Calculations on K2BrI (space group P4/mmm) with LDA yield a V/N of 31.0 A^3/atom.
When LiNO3 (R-3c) is measured, the refractive index is 1.429 (powder, at 589 nm, along c, grain immersion in white light). Calculations on LiNO3 (space group R3m) with PBE yield a lowest optical-branch frequency at the BZ center (negative for an imaginary mode) of -137.2 cm^-1, a ⟨ε∞⟩ of 2.270, a directionally averaged long-wavelength refractive index of 1.507 and a refractive index difference ne − no of -0.250.
With PBEsol, we obtain for Li2BiNbO6 (space group R3) (biaxially strained by -1.5% in the (0001) plane) an out-of-plane strain ε⊥ for the (0001) orientation of 1.031 %.
Calculations on rock-salt NaBr with PBEsol yield a mh* (harmonic average over directions) of 0.958 mₑ.
Calculations on a 2D sheet of CoCrS2I2 with PBEsol yield an avg. NN distance rNN of 2.397 Å, a separation of the outermost nuclei along the surface normal of 5.817 Å, a unit-cell edge length a of 3.568 Å, a unit-cell edge length b of 4.497 Å and an avg. NN distance at the I site (2 neighbors) of 2.616 Å.
With PBE, we obtain for Ni (space group Fm-3m) (ferromagnetic (111) planes stacked antiferromagnetically) (remark: doubtful: it includes the strain energy of another functional's geometry) a total energy relative to the FM-initialised calculation of 56.44 meV per Ni atom.
Calculations on HfCl4 (space group P2/c) with GLLB-SC yield a theoretical minimum vertical band gap of 6.297 eV.
Experiment gives CuS (P63/mmc) a volume of 16.82 Å³/atom (55 K, diffraction). Calculations on CuS (space group Pmmn) with LDA yield a V/N of 14.5 A^3/atom.
With PET-OMat-S (machine-learned potential), we obtain for CrTi2HfN4 (space group P2/m) a G_Hill of 137.1 GPa and a VRH-averaged elastic modulus E of 348.1 GPa.
With PBE, we obtain for InAlN2 (space group P3m1) a unit-cell edge length a of 3.347 Å, a unit-cell parameter c of 16.41 Å, a crystallographic density Dx of 5.313 g/cm3, an avg. NN distance rNN of 1.992 Å and a shortest interatomic distance involving In of 2.110 Å.
With PET-MAD-S 1.6 (machine-learned potential), we obtain for Sr2TiSnO6 (space group Fm-3m) ((001) biaxial strain, ε∥ = +2%, ε⊥ = 0) an energy relative to the unstrained structure of 12.25 meV atom⁻¹ and an average in-plane normal stress (+ tensile, − compressive) of 7.362 GPa.
With PBEsol, we obtain for InGaO3 (space group R3c) (+4.5% uniaxial strain along [0001]) (remark: doubtful) a mh* (harmonic average over directions) of 1.388 mₑ.
Measurements on unstrained HfSe2 (1T, P-3m1) find a smallest direct gap of 2.02 eV (reflectivity). With HSE06@PBE, we obtain for CdI2-type HfSe2 (biaxially strained by -1% in the (0001) plane) a theoretical minimum vertical band gap of 2.123 eV.
As measured, ZnPd (P4/mmm) has a volume of 14.06 Å³/atom (diffraction). With SevenNet-l3i5 (machine-learned potential), we obtain for B2 ZnPd (space group Pm-3m) a V/N of 14.5 A^3/atom.
With PBEsol, we obtain for TiSiN2O (space group Cc) (+1% strain applied along the [001] axis) a first-shell Ti bond distance (max.) of 1.931 Å and an average lateral strain of -0.281 %.
Calculations on Zr6CN5 (space group P2/m) (+3.6% strain applied along the [100] axis) with r²SCAN yield a unit-cell edge length a of 5.857 Å, a unit-cell edge length b of 3.236 Å, a unit-cell parameter c of 7.895 Å, a crystallographic density Dx of 6.984 g/cm3, an avg. NN distance rNN of 2.297 Å and a minimum first-shell coordination distance d_min of N of 2.283 Å.
Calculations on LaBi2Pb (space group P4/mmm) with r2SCAN+rVV10 yield a K0 of 55 GPa.
Calculations on Ga5P3As2 (space group R3m) with PBE (remark: doubtful) yield a static dielectric constant κ of 14.1.
Calculations on IrCu2Al3 (space group P4/mmm) with PBE yield a density of states N(E) averaged over approximately EF ± 0.2 eV of 0.347 states/eV per atom.
When unstrained TiO2 (anatase, I41/amd) is measured, the electron mass is 1 m_e (single crystal). With PBE, we obtain for TiO2 (space group P6222) (biaxially strained by -1% in the (10-10) plane) an electron effective mass of 1.20 mₑ.
With PBE, we obtain for Bi2O2Se (space group I4/mmm) (shear strain of +3% between the [100] and [001] directions) an energy relative to the unstrained structure of 0.556 meV atom⁻¹ and a shearing stress of 0.342 GPa.
As measured, GaP (F-43m) has a volume of 20.24 Å³/atom (diffraction). Calculations on zinc-blende GaP with RPBE+D4 yield a V/N of 19.7 A^3/atom.
Calculations on MgSnSe2 (space group P4mm) with rev-vdW-DF2 yield a lowest optical-branch frequency at the BZ center (negative for an imaginary mode) of 26.57 cm^-1.
With PET-OMat-S (machine-learned potential), we obtain for MgOsO3 (space group R-3) a V/N of 10.8 A^3/atom.